Within PBEsol, Al3GaS2Se4 [P1, #1] (remark: doubtful: it relaxed to a cell whose proportions differ from the given one's by over 8%) is found to have a volume of 23.6 Å³/atom. Ca2La2InSnGe4 [P2/m, #10] was studied in HSE06 (remark: doubtful: it includes the strain energy of another functional's geometry), where its energy of formation equals -0.73 eV/atom. Neutral Vac_Mo in TaTiMo2Al12 [I4/mmm, #139] (32-atom cell) was studied in r²SCAN, where its density of states within about 0.4 eV of the Fermi level equals 0.254 states/eV per atom. Within vdW-DF3-opt1, neutral Al_i in InAlPSb [P3m1, #156] (36-atom cell, from the pure elements) (remark: doubtful: it includes the strain energy of another functional's geometry) is found to have a defect formation energy of 1.45 eV. Cu_Mg in Ca2MgZn3 [P6_3/mmc, #194] (1 in 6) was studied in SG4, where its density of states within about 0.4 eV of the Fermi level equals 0.538 states/eV per atom. Ru_Pd in PdAl2 [Fm-3m, #225] (1 in 16) was studied in r2SCAN+SOC (remark: doubtful), where its substitution energy equals 1.03 eV. Neutral Vac_Pd in Ti6PdAu [Pm-3, #200] (32-atom cell) was studied in PBEsol, where its density of states within about 0.4 eV of the Fermi level equals 1.231 states/eV per atom. Within HSE06, Zr_Ti (8-fold site) in Ti3MoRh2 [P4/mmm, #123] (1 in 12) is found to have a density of states within about 0.4 eV of the Fermi level of 0.463 states/eV per atom. rhombohedral CrCl3 [R-3] was studied in mBEEF, where its computed band gap equals 2.57 eV. In the lab, CrCl3 (R-3) shows an optical gap of 1.76 eV (single crystal, low-temperature absorbance). Ta2Ge [Pnma, #62] was studied in PET-OMAD-S (machine-learned potential), where its volume equals 16.6 Å³/atom. ZnGa3Al12 [P4/mmm, #123] was studied in PBEsol, where its density of states within about 0.4 eV of the Fermi level equals 0.365 states/eV per atom. Within rVV10, RhTeBr [R3m, #160] is found to have a mean electron mass of 0.62 m_e. Within r²SCAN, Pb_In in Y4Zn3In [R-3m, #166] (1 in 4) is found to have a lattice constant a of 5.115 Å, a lattice constant c of 25.19 Å, a mean distance from the doped site to its 14 nearest neighbours of 3.419 Å and a change in volume per atom of 0.413 %. CrPd2Au6 [C2/m, #12] was studied in PBEsol (remark: not the ground state), where its lowest optical phonon at the zone centre (negative if imaginary) equals 78.85 cm⁻¹. A neutral Pt vacancy (site 1 of 2) in Cs2Pt3Te4 [Fmmm] (36-atom cell, from the pure elements) was studied in r²SCAN, where its defect formation energy equals 1.75 eV. Within LDA, PdGeS2Se [C2/m, #12] is found to have a mean electron mass of 0.35 m_e. Pd2Sn2Te5Se3 [P1] was studied in HSE06, where its density of states within about 0.4 eV of the Fermi level equals 0.402 states/eV per atom. Within r²SCAN, TaVCuPtPd12 [Immm, #71] is found to have a density of 12.48 g/cm³, a mean distance to the nearest neighbour of 2.696 Å, a lattice constant a of 7.659 Å, a lattice constant b of 7.807 Å, a lattice constant c of 7.864 Å and a mean distance from V to its 12 nearest neighbours of 2.725 Å. Within r²SCAN, neutral As_i in In7P3As4 [Imm2, #44] (28-atom cell, from the pure elements) is found to have a defect formation energy of 2.90 eV. FeCo4Ni4(001) surface [I4/mmm, #139] (5.2 Å film) was studied in PBEsol+SOC, where its net moment equals 1.41 μB/atom. La3Pt2Zn4 [C2/m] was studied in r²SCAN, where its density of states within about 0.4 eV of the Fermi level equals 0.698 states/eV per atom. BaSr5O6(010) surface [C2/m, #12] (16.5 Å film) was studied in HSE06, where its ionization energy equals 3.81 eV. TaIrAl [P-62m] was studied in PBEsol, where its density of states within about 0.2 eV of the Fermi level equals 0.387 states/eV per atom, its shear modulus (Hill average) equals 105.8 GPa, its Young's modulus (Hill average) equals 275.9 GPa, its elastic constant C11 equals 387.8 GPa, its elastic constant C12 equals 203.8 GPa and its elastic constant C13 equals 139.7 GPa. Within HSE06, the (110) surface of BaCa3Se4 [P4/mmm] (15.3 Å film) is found to have a computed band gap of 2.91 eV.